* tetragonal cupric oxide (No. 131): DFT-LDA atomic volume 10.3 A^3/atom [measured: CuO (C2/c): volume 10.11 Å³/atom (diffraction)]
* 4H diamond (C) (P63/mmc): r²SCAN mass density 3.523 g/cm3, average distance from each atom to its closest neighbor 1.540 angstrom, unit-cell edge length a 2.512 angstrom, lattice parameter c 8.287 angstrom, average distance from the C site to its 4 nearest neighbors 1.543 angstrom [measured: C (fcc): density 3.515 g/cm³]